First-principles data

DFT (LDA) predicts that La2Co3Cu3 (Pmmm, No. 47) has a unit-cell parameter a of 3.615 Å, a cell length b of 3.866 Å, a c lattice constant of 8.307 Å, a ρ of 9.231 g cm⁻³, a mean nearest-neighbor separation of 2.647 Å and a distance from cobalt to the closest atom in its first coordination shell of 2.640 Å. rev-vdW-DF2 gives Ge5SiN8 (Pm, No. 6) (under biaxial strain of +2% in the (100) plane) a calculated VBM–CBM gap of 2.26 eV. DFT-PBE gives HfTaCrN3 (Imm2, No. 44) a calculated VBM–CBM gap of 0.00 eV. DFT-PBEsol predicts that wurtzite GaAs (P63mc) has a shear modulus (VRH average) of 42.73 GPa, an isotropic Young's modulus in the Voigt–Reuss–Hill (VRH) scheme of 106.5 GPa, a C11 of 133.0 GPa, a C12 of 45.30 GPa and a C13 of 29.12 GPa. In the lab, GaAs (F-43m) shows a shear modulus of 46.6 GPa. In the lab, GaAs (zincblende, F-43m) shows a Young's modulus of 120 GPa. DFT-r2SCAN predicts that Hf3CN2 (P6322, No. 182) (under biaxial strain of +1.6% in the (0001) plane) has an out-of-plane strain normal to (0001) of -0.479 %. DFT-PBE gives CaCdMg10 (P6/mmm, No. 191) a ρ of 2.092 g cm⁻³, a mean nearest-neighbor separation of 3.089 Å, a unit-cell parameter a of 5.960 Å, a c lattice constant of 10.21 Å and a mean first-shell distance at the Mg site of 3.045 Å. PW91 predicts that a 2D sheet of Mn2P2S3Te3 has a net spin moment of 0.88 μB/atom. GFN1-xTB (tight binding) predicts that W3MoS8 (P-6m2, No. 187) has a harmonic mean of the directional hole effective masses of 0.703 m_e. DFT-PBEsol predicts that InAs (C2/m, No. 12) has an average nearest-neighbor distance at the 14-coordinate As site of 3.264 Å. GFN1-xTB (tight binding) predicts that SnSi5C6 (C2, No. 5) has an average volume per atom of 11.5 Å³/atom. DFT-HSE06 predicts that SrCaTiSnO6 (Pmm2, No. 25) has a calculated lowest direct band-gap energy E_dir of 5.369 eV. MS2 gives ZrMo2N3 (Immm, No. 71) a density of states within about 0.2 eV of the Fermi energy of 0.477 states/eV per atom.